Simulation summary

We ran r2SCAN+U+rVV10 on triclinic BiTiO3 (P1, No. 1) and found that its density is 7.22 g/cm³, its energy relative to the most stable decomposition products is 48 meV per atom and its D(EF) is 0.04 per eV per atom.
We ran DFT-r2SCAN on Co4Sn (I4/m) and found that its bulk modulus is 159 GPa.
We ran DFT-HSE06 on tetragonal YNbO4 (yttrium niobate) (I41/amd, No. 141) and found that its calculated lowest direct bandgap is 5.69 eV and its calculated E_gap with SO coupling is 5.66 eV. In the lab, YNbO4 (C2/c) shows an optical gap of 4.4 eV (at an unstated temperature, from Tauc plots of transmittance, on a single crystal). In the lab, YNbO4 (monoclinic fergusonite, C2/c) shows a band gap of 4.55 eV (powder, UV-vis diffuse reflectance).
When SrGdMnGaO6 (P21) is calculated with r2SCAN+U, the volume is 11 Å³/atom.
We ran DFT-r2SCAN on VSi (P213) and found that its density is 5.02 g/cm³, its energy relative to the most stable decomposition products is 104 meV per atom, its atomisation energy per atom is 5.12 eV per atom and its D(EF) is 0.42 per eV per atom.
We ran DFT-r2SCAN on cubic Nb3Mn3C (Fd-3m, No. 227) (nonmagnetic calculation) and found that its density is 8.23 g/cm³, its atomisation energy per atom is 5.33 eV per atom and its D(EF) is 1.196 per eV per atom.
When orthorhombic MnNiAl (Imma, No. 74) is calculated with DFT-r2SCAN, the net spin moment is 0.0 μ_B/atom.
When cubic Rh2P (dirhodium phosphide) (Fm-3m, No. 225) is calculated with DFT-PBEsol, the bulk modulus is 256 GPa.
When cubic RhPdZn2 (Fm-3m, No. 225) is calculated with DFT-r2SCAN, the volume is 14 Å³/atom.
When monoclinic Sn2MoO4 (P21/c, No. 14) is calculated with HSE06+D3, the net spin moment is 0.0 μ_B/atom.
We ran DFT-r2SCAN on tetragonal HgZnAs2 (P42/m, No. 84) and found that its enthalpy of formation is 0.0 eV per atom.
When orthorhombic FeIn2SiSe6 (P21212, No. 18) is calculated with r2SCAN+rVV10 (remark: the magnetic order is undecided), the largest local moment is 3.33 μ_B, the μ0M is 0.00 T and the FM stabilisation energy against the most favourable competing order is -10 meV per magnetic atom.
We ran r2SCAN+rVV10 on zinc-blende InP (F-43m) and found that its density is 4.75 g/cm³ and its atomisation energy per atom is 3.45 eV per atom. Experimentally, it has a density of 4.81 g/cm³ (cubic, 300 K) and a cohesive energy of 3.3 eV per atom (zincblende).
When cubic MgIn2S4 (magnesium indium sulfide) (Fd-3m, No. 227) is calculated with DFT-r2SCAN, the bulk modulus is 73 GPa.
When LiCoN (Pnma) is calculated with DFT-r2SCAN, the enthalpy of formation is -0.3 eV per atom.
When cubic ZnTe (zinc telluride) (Im-3, No. 204) is calculated with r2SCAN+rVV10, the enthalpy of formation is 0.0 eV per atom. In experiments on ZnTe (F-43m), the formation enthalpy is -119.2 kJ/mol (experimental value from handbooks).
When tetragonal CaTmMn2C2 (P-4m2, No. 115) is calculated with DFT-r2SCAN (remark: 4f moments left out), the largest local moment is 2.92 μ_B, the μ0M is 0.00 T, the magnitude of the spin polarization at the Fermi level is 0.00 % and the FM stabilisation energy against the most favourable competing order is -180 meV per magnetic atom.
We ran r2SCAN+U on trigonal ZnMnO2 (P3m1, No. 156) and found that its volume is 13 Å³/atom.
When Ga2ZrO5 (C2/c) is calculated with DFT-r2SCAN, the calculated energy band gap is 3.6 eV.
We ran r2SCAN+rVV10 on hexagonal cobalt(II) sulfide and found that its largest local moment is 1.27 μ_B, its μ0M is 0.00 T, its magnitude of the spin polarization at the Fermi level is 0.00 % and its FM stabilisation energy against the most favourable competing order is -34 meV per magnetic atom.
We ran r2SCAN+U on orthorhombic Ca2VO4 (Cmce, No. 64) (remark: the magnetic order is undecided) and found that its largest local moment is 0.76 μ_B, its μ0M is 0.00 T and its FM stabilisation energy against the most favourable competing order is 0.0 meV per magnetic atom.
When rhombohedral NiC (nickel monocarbide) (R-3m, No. 166) is calculated with r2SCAN+rVV10 (remark: the magnetic order is undecided), the largest local moment is 0.82 μ_B, the μ0M is 0.46 T, the magnitude of the spin polarization at the Fermi level is 71 % and the FM stabilisation energy against the most favourable competing order is 0.0 meV per magnetic atom.
We ran r2SCAN+U on beta-V2O(PO4) (I41/amd, No. 141) and found that its density is 3.92 g/cm³, its energy relative to the most stable decomposition products is -33 meV per atom and its D(EF) is 0.06 per eV per atom.
We ran r2SCAN+rVV10 on Zr4AlSb5 (P21) and found that its net spin moment is 0.0 μ_B/atom.